Computed values

When PbSi₂N₄ (space group I4̄2d) is calculated with RPBE, the cell volume per atom is 12 Å³ per atom.
We ran optB88-vdW on RuIrGeSi (space group P4mm) (-1% biaxial strain parallel to (001)) and found that its DOS within ~0.2 eV of E_F is 0.471 states/eV per atom, its average v_F is 4.990 10⁵ m/s, its energy difference ΔE with respect to the unstrained lattice is 2.685 meV per atom and its average in-plane stress (tensile positive) is -3.331 GPa.
When WC-type MoP is calculated with PBEsol, the cell volume per atom is 14 Å³ per atom. Experiment gives it a volume of 14.35 Å³/atom (diffraction).
When K4P3Cl3 (space group Cm) is calculated with HSE06@PBE, the calculated lowest direct band-gap energy E_dir is 2.713 eV.
We ran SevenNet-0 (machine-learned potential) on rutile HfO₂ (space group P4₂/mnm) and found that its total energy with respect to the Pca21 structure is 1.20 meV per atom.
We ran r2SCAN on AgIn₂ (space group I4/mmm) and found that its DOS within ~0.2 eV of E_F is 0.410 states/eV per atom and its average v_F is 12.02 10⁵ m/s.
We ran PBEsol on TiMoN (space group P3m1) and found that its minimum optical phonon frequency ω_min at the Γ point (imaginary modes negative) is 199.3 cm-1.
When K₂Se₃ (space group Pnma) is calculated with PBEsol, the calculated lowest direct band-gap energy E_dir is 0.912 eV.
We ran PBE on NiBe (space group Pm3̄m) and found that its E_f is -0.5 eV/atom.
When an ultrathin sheet of Sb₂Te₃ (ε = +1.6% along the shortest lattice translation, zero transverse strain) is calculated with HSE06@PBE, the electron affinity χ is 4.3 eV.
We ran PBEsol on Pb2HfSnO6 (space group R3m) and found that its harmonic average of the effective mass of holes over crystal directions is 0.877 m_0.
We ran PBE on Ba₂SrPbO (space group P4/mmm) (+2.4% biaxial strain parallel to (001)) and found that its minimum optical phonon frequency ω_min at the Γ point (imaginary modes negative) is 34.12 cm-1.
We ran optB88-vdW on Cs₂AuF₄ (space group I4/mmm) and found that its DOS within ~0.2 eV of E_F is 0.412 states/eV per atom.
When TiVO₄ (space group Pmmm) is calculated with PBE, the E_f is -2.7 eV/atom.
We ran PBEsol on HfZrGe₂O₈ (space group I4̄) (-0.75% biaxial strain parallel to (001)) and found that its calculated lowest direct band-gap energy E_dir is 4.294 eV.
We ran PBEsol+D3(BJ) on Cd₂HgS₂Se (space group Cm) and found that its calculated band gap is 0.5 eV.
We ran Vashishta (force field) on 14H-SiC (space group P3m1) (+1% biaxial strain in the (10-10) plane) and found that its cell volume per atom is 10 Å³ per atom. When unstrained SiC (P3m1) is measured, the volume is 10.35 Å³/atom (diffraction).
We ran r2SCAN on Nb2WRuO8 (space group Pmmm) and found that its DOS within ~0.4 eV of E_F is 0.385 states/eV per atom.
We ran r2SCAN on BiGaN₂ (space group R3̄m) and found that its cell volume per atom is 13 Å³ per atom.
When HfZrTi₄N₆ (space group P3m1) is calculated with PBEsol, the lattice parameter along the a axis is 3.058 Å, the c-axis length is 14.93 Å, the mass per unit volume is 7.487 g cm⁻³ and the mean nearest-neighbour distance is 2.142 Å.
We ran PBEsol on PtSn₄ (space group Ccce) and found that its cell volume per atom is 23 Å³ per atom. When it is measured, the volume is 23.39 Å³/atom (diffraction).
When Mo₃Mn₂Al₆ (space group P1̄) is calculated with PBE, the total magnetic moment per atom is 0.0 μB/atom.
We ran PBE on BaMnSbBi (space group I4/mmm) and found that its E_f is -0.5 eV/atom.
When CuIn2GeO6 (space group P-6m2) (+3% biaxial strain in the (11-20) plane) is calculated with PBEsol+D3(BJ), the total magnetic moment per atom is 0.1 μB/atom.
We ran PET-OMat-S (machine-learned potential) on TiTaCSi (space group R3m) and found that its E_f is -0.6 eV/atom.
We ran revPBE on Sn₂N₂S (space group Immm) and found that its cell volume per atom is 18 Å³ per atom.
When NiO (space group R3̄m) (uniaxially strained by +1% along [112̄0]) is calculated with PBEsol (remark: doubtful), the harmonic average of the effective mass of holes over crystal directions is 0.976 m_0. Measurements on unstrained NiO (rocksalt, Fm-3m) find a hole mass of 6 m_e.
When a sheet of C (+4% uniaxial strain in its plane, at right angles to a shortest lattice vector) is calculated with PBEsol (remark: doubtful; without LO-TO splitting), the ω_max(Γ) is 1528 cm-1.
We ran r2SCAN+rVV10 on FeGe₂ (space group Fmmm) (under an applied pressure of 20 GPa) and found that its DOS within ~0.4 eV of E_F is 0.274 states/eV per atom and its maximum local spin moment is 1.516 μB. In the lab, FeGe2 (tetragonal Al2Cu type, I4/mcm) at ambient pressure shows an ordered moment of 1.2 μB (for Fe).
We ran HSE06@PBE on Li₂PbGeS₄ (space group I4̄) and found that its calculated lowest direct band-gap energy E_dir is 2.527 eV.
We ran PBEsol on layered LiCoO2 (space group R-3m) (-1% biaxial strain in the (11-20) plane) and found that its calculated band gap is 1.0 eV.
We ran AM05 on Ca₂LaRuO₆ (space group R3̄) (remark: doubtful: it includes the strain energy of another functional's geometry) and found that its E_f is -2.4 eV/atom.